Crystal & Space group & Case & Functional & Remark & Result & measured \\
\hline
Ta3Nb2Rh & P4/mmm & - & PBEsol+DMFT & - & largest screened d-shell local moment in the paramagnetic phase 0.074 μ_B; max. instantaneous d moment 1.723 μ_B; quasiparticle mass renormalization 1.055 & - \\
ZrNbSe$_{2}$Te$_{2}$ & P$\bar{3}$m1 & - & rev-vdW-DF2 & - & volume 25.2 A^3/atom & - \\
C2H8N4O3 & P21/c & - & TASK & doubtful & reciprocal of the direction-averaged inverse hole effective mass 6.729 m₀ & - \\
ZrWS3Se & Pm & +4.5% uniaxial strain along [001] & r2SCAN+rVV10 & - & computed band gap 0.00 eV & - \\
Lu$_{4}$AuCu$_{2}$Ga & R$\bar{3}$m & on the lattice of Sc4AuCu2Ga & r2SCAN & - & electronic density of states near the Fermi level (within about 0.2 eV) 0.537 states/eV per atom; Hill shear modulus 50.35 GPa; Young's modulus (Voigt–Reuss–Hill average) 134.9 GPa; second-order elastic constant C$_{11}$ 220.3 GPa; second-order elastic constant C$_{12}$ 105.9 GPa; second-order elastic constant C$_{13}$ 94.06 GPa & - \\
Na3LiS4 & Amm2 & - & r2SCAN & - & volume 24.9 A^3/atom & - \\
Ba2PbO2S2 & P21/m & on the lattice of Ba2GeO2S2 & r2SCAN & - & ⟨d$_{NN}$⟩ 2.360 Å; mean bond length between the Pb site and its 2 nearest neighbours 2.104 Å & - \\
rhodium monogermanide & F$\bar{4}$3m & - & AM05 & - & volume 20.1 A^3/atom & RhGe (Pnma): volume = 15.01 Å³/atom (diffraction) \\
V$_{7}$Pd & I4/mmm & - & r2SCAN & - & volume 13.4 A^3/atom & - \\
HfNb$_{2}$WC$_{3}$ & R3m & at 6 GPa & PBEsol & - & computed band gap 0.00 eV & - \\
VTa$_{2}$SiC$_{4}$ & R3m & on the lattice of ZrTa2SiC4 & r2SCAN & - & electronic density of states near the Fermi level (within about 0.2 eV) 0.425 states/eV per atom & - \\
C$_{14}$H$_{12}$F$_{12}$I$_{2}$N$_{2}$ & P$\bar{1}$ & at 2 GPa & HSE06+D3(BJ) & - & computed band gap 5.19 eV & - \\